Computed values

Within PBE+D3(BJ), a sheet of 1T-HfSe2 (P-3m1) (3 layers) is found to have a cleavage energy Ecl of 0.5 J/m2. Within PBEsol+D3(BJ), bixbyite In2O3 (Ia-3) (remark: doubtful: it includes the strain energy of another functional's geometry) is found to have a ΔEf of -1.7 eV per atom. Experiment gives it a formation enthalpy of -925.8 kJ/mol (298 K, Kubaschewski thermochemical tables). hexagonal SrCuSb (P6_3/mmc) was studied in DFT (PBEsol) (remark: doubtful), where its D(E) averaged from about 0.2 eV below to about 0.2 eV above EF equals 0.089 states/eV per atom. trigonal NaCu4S2O2 (P3m1) was studied in WC (remark: doubtful: it includes the strain energy of another functional's geometry), where its ΔEf equals -0.4 eV per atom. Within DFT (PBEsol), a neutral Te vacancy (VTe) (site 3 of 5) in monoclinic ordered Hg0.8Zn0.2Te (Cm) (supercell of 30 atoms) is found to have a calculated highest occupied to lowest unoccupied eigenvalue gap of 0.000 eV. A nanosheet of HfTiTeSe3 was studied in DFT (PBE) (remark: doubtful), where its D(E) averaged from about 0.4 eV below to about 0.4 eV above EF equals 0.286 states/eV per atom. A slab model of the (11-20) surface of Ge3C (about 7 Å thick, with tin in place of the outermost germanium) was studied in DFT (PBE), where its average nearest-neighbor distance ⟨dNN⟩ equals 2.124 angstrom, its out-of-plane distance between the outermost atoms equals 7.491 angstrom and its nearest-neighbour distance from a substitution site to the rest of the slab equals 2.685 angstrom. Within DFT (PBE), orthorhombic TiVSi4 (F222) is found to have an atomic volume of 13 Å³ per atom. Within DFT (PBE), monoclinic Mg2WMoO8 (C2) (remark: doubtful) is found to have a direction-averaged hole mass mh (harmonic mean) of 1.440 m_e. Within DFT (PBEsol), HfSiC2 (P63mc) is found to have a ΔEf of -0.1 eV per atom. rhombohedral Ru2CoNiAl4 (R-3m) was studied in SCAN, where its D(E) averaged from about 0.4 eV below to about 0.4 eV above EF equals 0.210 states/eV per atom. Within r2SCAN+D3(BJ), YTaSe3S3 (Pm) is found to have a density of 5.676 g cm⁻³, an average nearest-neighbor distance ⟨dNN⟩ of 2.432 angstrom, a lattice constant a of 5.240 angstrom, a b of 3.623 angstrom, a cell parameter along the c axis of 9.379 angstrom and a β (conventional cell) of 97.88 deg. w-BN was studied in r2SCAN meta-GGA, where its highest zone-center phonon frequency of the computed cell equals 1145 1/cm. Within EAM (force field), cubic TaFe (Pm-3m) is found to have a bulk elastic modulus of 176 GPa. Within DFT (PBE), hexagonal NaAgSn (P6_3/mmc) is found to have a lattice constant a of 4.981 angstrom and a cell parameter along the c axis of 6.437 angstrom. Within PBE+D3(BJ), a neutral Sb vacancy (VSb) in rhombohedral BiSbTe3 (R3m) (35-atom cell, chemical potentials of the pure elements) is found to have a defect formation enthalpy ΔHf of 1.9 eV. Within DFT (PBE), trigonal Ge2Sn(11-20) (P-3m1) (4.3 Å film with H-terminated surfaces) is found to have a calculated direct gap Eg,dir of 1.754 eV. Within r2SCAN meta-GGA, a nanosheet of monoclinic BiSb3S3Te3 (Cm) (thickness 1 layer) (remark: doubtful) is found to have an ionization potential of 5.5 eV. A (100) film of GaAl2As3 (about 8 Å thick ({110} on the underlying cubic axes)) was studied in r2SCAN meta-GGA, where its electron affinity χ equals 4.1 eV. Within AM05, rhombohedral Fe2O3 (R-3c) (remark: doubtful: it includes the strain energy of another functional's geometry) is found to have a ΔEf of -1.3 eV per atom. As measured, it has a formation enthalpy of -825.5 kJ/mol, or -1.711 eV/atom (298 K). The (110) surface of MnCoB4 (Pmm2) (7.1 Å film) was studied in MACE-MPA-0 (machine-learned potential), where its E_surf equals 1.7 J/m2. The (110) surface of AuIn2 (Fm-3m) (6.9 Å film) was studied in DFT (PBEsol), where its average nearest-neighbor distance ⟨dNN⟩ equals 2.818 angstrom, its slab thickness between the outermost nuclei equals 4.846 angstrom and its minimum interatomic distance equals 2.791 angstrom. A sheet of 1T-HfS2 (P-3m1) (2 layers) was studied in PBE+D3(BJ), where its average nearest-neighbor distance ⟨dNN⟩ equals 2.538 angstrom, its out-of-plane distance between the outermost atoms equals 8.698 angstrom and its average interlayer spacing equals 5.789 angstrom. Within SevenNet-l3i5 (machine-learned potential), Sn2Ge2CSi7 (Cm) is found to have an atomic volume of 21 Å³ per atom.